Compound	Space group	Functional	Remark	Result	experimental value
FeCo4Ga5	P4/mmm	r²SCAN	-	largest atomic moment 2.41 μB; magnetisation 0.00 T; size of the spin polarisation at Fermi level 2 %; lead of parallel spins over the best other order -15 meV per magnetic atom	-
HfMn2Ga5	No. 139	r²SCAN	the magnetic order is undecided	largest atomic moment 3.24 μB; magnetisation 0.58 T; size of the spin polarisation at Fermi level 23 %; lead of parallel spins over the best other order 2 meV per magnetic atom	-
Sr4Fe6O13	Iba2	r2SCAN+U	-	largest atomic moment 3.80 μB; magnetisation 0.00 T; lead of parallel spins over the best other order -213 meV per magnetic atom	-
BaSrEuBiO6	P-1	r²SCAN	-	largest atomic moment 5.92 μB; magnetisation 0.44 T; lead of parallel spins over the best other order 3 meV per magnetic atom	-
VCo5	Cmmm	r²SCAN	-	largest atomic moment 1.82 μB; magnetisation 1.13 T; size of the spin polarisation at Fermi level 65 %	-
quadruple perovskite SrCu3Fe4O12	No. 204	r²SCAN	-	largest atomic moment 3.16 μB; magnetisation 0.79 T; size of the spin polarisation at Fermi level 77 %; lead of parallel spins over the best other order 29 meV per magnetic atom	-
LaY2Pt	Pnma	r²SCAN	-	largest atomic moment 0.08 μB; magnetisation 0.08 T; size of the spin polarisation at Fermi level 26 %	-
GdRhZn4	No. 216	r2SCAN+rVV10	-	largest atomic moment 7.07 μB; magnetisation 0.00 T; lead of parallel spins over the best other order -6 meV per magnetic atom	-
Mn3GeN	No. 140	r²SCAN	-	largest atomic moment 3.24 μB; magnetisation 0.60 T; size of the spin polarisation at Fermi level 24 %; lead of parallel spins over the best other order -220 meV per magnetic atom	saturation moment per atom = 0.158 μB (T4 tetragonal, approximate, extrapolated to 0 K and infinite field)
GaCrTeO6	P42nm	r2SCAN+U	-	largest atomic moment 2.43 μB; magnetisation 0.00 T; lead of parallel spins over the best other order -2 meV per magnetic atom	-
ErTiSi	No. 129	r²SCAN	4f moments left out	largest atomic moment 0.67 μB; magnetisation 0.09 T; size of the spin polarisation at Fermi level 29 %; lead of parallel spins over the best other order 27 meV per magnetic atom	ordered moment = 8.4 μB (for Er, 2 K, neutron powder diffraction)
FeTe3O7Cl	No. 14	r2SCAN+U+rVV10	-	largest atomic moment 3.84 μB; magnetisation 0.00 T; lead of parallel spins over the best other order -22 meV per magnetic atom	-
LaCoSb3	No. 57	r²SCAN	the magnetic order is undecided	largest atomic moment 0.78 μB; magnetisation 0.06 T; size of the spin polarisation at Fermi level 9 %; lead of parallel spins over the best other order 1 meV per magnetic atom	-
Zn2V4O9	No. 2	r2SCAN+U	-	largest atomic moment 1.42 μB; magnetisation 0.46 T; lead of parallel spins over the best other order 5 meV per magnetic atom	-
orthorhombic La2CoO4	Cmce	r²SCAN	-	largest atomic moment 2.38 μB; magnetisation 0.00 T; lead of parallel spins over the best other order -101 meV per magnetic atom	ordered moment = 2.9 μB (for Co)
Li2VF5	No. 15	HSE06	-	largest atomic moment 1.52 μB; magnetisation 0.00 T; lead of parallel spins over the best other order -1 meV per magnetic atom	-
Sr16V12O39	No. 1	r2SCAN+U	the magnetic order is undecided	largest atomic moment 1.31 μB; magnetisation 0.028 T; lead of parallel spins over the best other order -8 meV per magnetic atom	-
MnFeGa	No. 156	r²SCAN	-	largest atomic moment 3.48 μB; magnetisation 1.75 T; size of the spin polarisation at Fermi level 53 %; lead of parallel spins over the best other order 40 meV per magnetic atom	-
RbNa2FeO3	Pnma	r2SCAN+U	-	largest atomic moment 3.65 μB; magnetisation 0.00 T; lead of parallel spins over the best other order -163 meV per magnetic atom	-
Co2TiGe	No. 225	r²SCAN	-	largest atomic moment 1.20 μB; magnetisation 0.48 T; size of the spin polarisation at Fermi level 100 %; lead of parallel spins over the best other order 140 meV per magnetic atom	saturation moment per atom = 0.5 μB (low temperature compared to Tc, SQUID magnetometry)
Tc2FeAl3	No. 47	revTPSS	-	largest atomic moment 2.07 μB; magnetisation 0.00 T; size of the spin polarisation at Fermi level 0.00 %; lead of parallel spins over the best other order -59 meV per magnetic atom	-
BaEr2CoO5	No. 71	r2SCAN+U	4f moments left out	largest atomic moment 2.44 μB; magnetisation 0.00 T; lead of parallel spins over the best other order -62 meV per magnetic atom	-
Mn2Ir4GaGe	No. 166	r²SCAN	-	largest atomic moment 3.77 μB; magnetisation 0.95 T; size of the spin polarisation at Fermi level 80 %; lead of parallel spins over the best other order 101 meV per magnetic atom	-
LuCrO4	I41/amd	HSE06	-	largest atomic moment 0.77 μB; magnetisation 0.00 T; lead of parallel spins over the best other order -2 meV per magnetic atom	-
Ga-1212 (Sr2YCu2GaO7)	-	r²SCAN	-	largest atomic moment 0.50 μB; magnetisation 0.00 T; lead of parallel spins over the best other order -68 meV per magnetic atom	-
CoNiGa2	No. 123	r²SCAN	-	largest atomic moment 0.90 μB; magnetisation 0.21 T; size of the spin polarisation at Fermi level 7 %; lead of parallel spins over the best other order 23 meV per magnetic atom	-
GeV4S8	No. 216	HSEsol	the magnetic order is undecided	largest atomic moment 1.64 μB; magnetisation 0.00 T	ordered moment = 0.5 μB (for V, neutron diffraction)
La2CoSi	No. 11	r²SCAN	-	largest atomic moment 0.65 μB; magnetisation 0.00 T; size of the spin polarisation at Fermi level 0.00 %; lead of parallel spins over the best other order -4 meV per magnetic atom	-
Ba2Ru3O10	No. 12	r²SCAN	-	largest atomic moment 1.12 μB; magnetisation 0.01 T; size of the spin polarisation at Fermi level 4 %	-
TiSe (titanium monoselenide)	No. 62	r²SCAN	-	largest atomic moment 0.46 μB; magnetisation 0.00 T; size of the spin polarisation at Fermi level 0.00 %; lead of parallel spins over the best other order -9 meV per magnetic atom	-
Nb3Co3C	Fd-3m	r²SCAN	-	largest atomic moment 1.76 μB; magnetisation 0.56 T; size of the spin polarisation at Fermi level 5 %; lead of parallel spins over the best other order 53 meV per magnetic atom	-
rock salt cobalt monohydride	-	OFR2	-	largest atomic moment 1.21 μB; magnetisation 1.15 T; size of the spin polarisation at Fermi level 53 %; lead of parallel spins over the best other order 127 meV per magnetic atom	ordered moment = 1.3 μB (powder, for Co)